Simulation summary

HSE06 run on Mo31S64Sn (No. 187) finished: calculated band gap = 0.47 eV
GW (G₀W₀@r²SCAN) run on inverse spinel zinc orthostannate (No. 74), start: r²SCAN finished: calculated band gap = 3.26 eV
HSE06 run on vanadium(III) oxide chloride (No. 59) finished: calculated band gap = 3.03 eV [experiment: band gap = 2.1 eV]
r2SCAN run on CaNbPd6 (No. 123) finished: calculated band gap = 0.00 eV
r2SCAN run on N4ScZr3 (No. 221) finished: calculated band gap = 0.00 eV
HSE06 run on SSeSi (No. 14) finished: calculated band gap = 3.70 eV
HSE06 run on Te5Tl2 (No. 12) finished: calculated band gap = 0.07 eV
HSE06 run on As2CuK5 (No. 194) finished: calculated band gap = 1.00 eV
HSE06 run on dysprosium(III) oxide (No. 206) (remark: 4f levels left out) finished: calculated band gap = 5.48 eV [experiment: band gap = 5.0 eV]
HSE06+D3 run on Br48Sb15Tm (No. 8) (remark: 4f levels left out) finished: calculated band gap = 3.53 eV
r²SCAN+rVV10 run on Ga2I8Sn (No. 12), spin-restricted finished: calculated band gap = 1.83 eV
HSE06 run on FeHg12Mg3Se16 (No. 217) finished: calculated band gap = 0.79 eV
HSE06 run on lithium niobate-type magnesium metagermanate finished: calculated band gap = 4.64 eV [experiment: MgGeO3 (Pbca): optical gap = 5.68 eV (polycrystal, 295 K, diffuse reflectance)]
HSE06 run on lithium metasilicate (No. 36) finished: calculated band gap = 7.16 eV
HSE06 run on AgCdGaTe3 (Cm) finished: calculated band gap = 0.75 eV
r2SCAN run on Ba2Bi3In (No. 62) finished: calculated band gap = 0.00 eV